Computed values

Task: estimate the r2SCAN meta-GGA result for δ-MoN in P63mc.
Answer: cell volume per atom 10.0 Å³ per atom
When it is measured, the volume is 10.01 Å³/atom (diffraction).

Q: What does r2SCAN+rVV10 give for Cd9O2S7 in P-4m2?
A: The cell volume per atom is 22.6 Å³ per atom.

Q: What does r2SCAN meta-GGA give for Y2Cu3Ga in Fmmm?
A: The cell volume per atom is 18.9 Å³ per atom.

Task: estimate the r2SCAN meta-GGA result for alumotantite (aluminum orthotantalate).
Answer: cell volume per atom 10.0 Å³ per atom
As measured, AlTaO4 (Pbcn) has a volume of 10.06 Å³/atom (diffraction).

Q: What does r2SCAN meta-GGA give for ordered Zr0.5Ti0.5W4 in P4/m?
A: The cell volume per atom is 16.3 Å³ per atom.

Q: What does r2SCAN meta-GGA give for NH4Li3CaLu3BeF17 in R3?
A: The cell volume per atom is 10.7 Å³ per atom.

Q: What does r2SCAN meta-GGA give for ZnSbP in P4_12_12?
A: The cell volume per atom is 24.9 Å³ per atom.

Task: estimate the r2SCAN meta-GGA result for Ti6AuIn in Pm-3.
Answer: cell volume per atom 17.2 Å³ per atom

Task: estimate the r2SCAN meta-GGA result for Ta3Re3Si2B in P-62m.
Answer: cell volume per atom 13.9 Å³ per atom

Task: estimate the DFT (PBEsol) result for Ta2Fe in I4/mcm.
Answer: cell volume per atom 15.2 Å³ per atom

Q: What does DFT (PBEsol) give for rhombohedral perovskite lanthanum aluminium oxide?
A: The cell volume per atom is 10.8 Å³ per atom.
In experiments on it, the volume is 11.05 Å³/atom (diffraction).

Task: estimate the DFT (PBEsol) result for SrCo2O4 in Pnma.
Answer: cell volume per atom 9.8 Å³ per atom

Q: What does r2SCAN meta-GGA give for ZnGa2GeP4 in I-42m?
A: The cell volume per atom is 20.1 Å³ per atom.

Q: What does r2SCAN meta-GGA give for Mg2Zn2InNS4 in P3m1?
A: The cell volume per atom is 17.9 Å³ per atom.

Task: estimate the r2SCAN meta-GGA result for Ta6C2N in P312.
Answer: cell volume per atom 13.6 Å³ per atom

Q: What does r2SCAN meta-GGA give for Ti3V5C3 in P4/mmm?
A: The cell volume per atom is 12.0 Å³ per atom.